Calculated properties

With r²SCAN, we obtain for a neutral Ti vacancy (next to 6 C) in Ti2CN (space group R-3m) (32-atom cell) a N(E) within ~0.4 eV of EF of 0.263 states/eV per atom.

With MACE-MPA-0 (machine-learned potential), we obtain for ordered MgAl0.5In0.5PO5 (space group P2_1) a cell volume per atom of 14 Å³ per atom.

With PET-OMat-S (machine-learned potential), we obtain for nickel trialuminide (NiAl3) (space group C2/m) a cell volume per atom of 14 Å³ per atom.

With SevenNet-0 (machine-learned potential), we obtain for CoFe3Mn4Ti4V4 (space group I4mm) an isotropic aggregate VS of 1.678 km/s and a θD from elastic constants of 246.6 K.

With PET-OMat-S (machine-learned potential), we obtain for B_S[0] (site 1 of 3) in ordered K1.5Na1.5BS3 (space group P-1) (28-site supercell, all Δμ = 0 relative to the elemental phases) a formation energy E_f of 5.4 eV.

With LDA, we obtain for In3GaSe2S2 (space group P3m1) (remark: doubtful: it includes the strain energy of another functional's geometry) a formation energy from the elements of -0.5 eV per atom.

Calculations on a 2D slab of ordered GaSe0.5S0.5 (space group R3m) (2-layer-thick film) with PBE+D3(BJ) yield a cleavage energy of 0.3 J m⁻².

Calculations on Y4SeSTe4 (space group Imm2) with PET-OMat-S (machine-learned potential) yield a compression modulus of 45 GPa.

Calculations on the (010) surface of HfGeO4 (space group Cmmm) (10.0 Å film) with GGA-PBE yield a surface formation energy of 1.2 J m⁻².

With MACE-MPA-0+D3(BJ) (machine-learned potential), we obtain for ordered CuIn0.5Al0.5O2 (space group C2/m) a cell volume per atom of 12 Å³ per atom.

With GGA-PBEsol, we obtain for zinc-blende aluminum nitride a low-frequency dielectric constant of 8. As measured, AlN (F-43m) has a static permittivity of 8.07 (film, from the ellipsometric dielectric function).

Calculations on matlockite-type BaFI (space group P4/nmm) with HSE06@PBE yield a calculated energy band gap of 4.8 eV.

Calculations on W4SeS7 (space group R3m) with PET-MAD-S 1.6+D3(BJ) (machine-learned potential) yield a formation energy from the elements of -1.0 eV per atom.

Calculations on perovskite MgGeO3 (space group Pnma) with GGA-PBEsol yield a cell volume per atom of 9 Å³ per atom. Experimentally, MgGeO3 (C2/c) has a volume of 10.88 Å³/atom (293 K, diffraction).

With HSE, we obtain for HfS2Se2Sn (space group Pm) a calculated energy band gap of 0.0 eV.

With PBE+D3(BJ), we obtain for a sheet of Ta2ZnS4 (space group P-3m1) (1 layer) a cleavage energy of 0.6 J m⁻².

With GGA-PBE, we obtain for AlCInTe(11-20) (space group R3m) (7.2 Å thick film) an electron affinity of 4.2 eV.

With GGA-PBE, we obtain for GaInS3 (space group R3c) a lattice parameter along the a axis of 6.442 Å and a cell length c of 17.30 Å.

With GGA-PBEsol, we obtain for Sb_Pb in BaO6PbTi2 (space group I4mm) (substitution level 1/4) (remark: doubtful: the moment doesn't fit the electron count, so bands are partly filled on this k-mesh) a calculated maximum gap around the Fermi energy of 2.016 eV and a calculated highest occupied to lowest unoccupied eigenvalue gap of 0.000 eV.

Calculations on ordered Ge0.25Sn0.125Si0.625 (space group R3m) with GGA-PBEsol (remark: doubtful: the cell and its end members may not have kept one structure) yield an excess enthalpy over a mechanical mixture of R3m GeSi3 and R3m GeSn3 of 67.02 meV atom⁻¹.

Calculations on GaIn3N6Sc2 (space group C2/m) with GGA-PBEsol yield a density of 7.001 g/cm^3, an average nearest-neighbour interatomic distance of 2.215 Å, a lattice parameter along the a axis of 5.558 Å, a unit-cell edge length b of 9.645 Å, a cell length c of 5.518 Å and a β angle of the conventional unit cell of 109.4 deg.

With r²SCAN, we obtain for the (100) surface of Fe2CoNi (space group Imm2) (3.7 Å film) a work function Φ of 4.1 eV.

With GGA-PBE, we obtain for Al2As2InP(100) (space group Imm2) (6.1 Å thick film) a calculated smallest direct gap of 0.717 eV.

With SevenNet-0 (machine-learned potential), we obtain for ordered In0.5Al0.5As0.5Sb0.5 (space group R3m) a cell volume per atom of 29 Å³ per atom.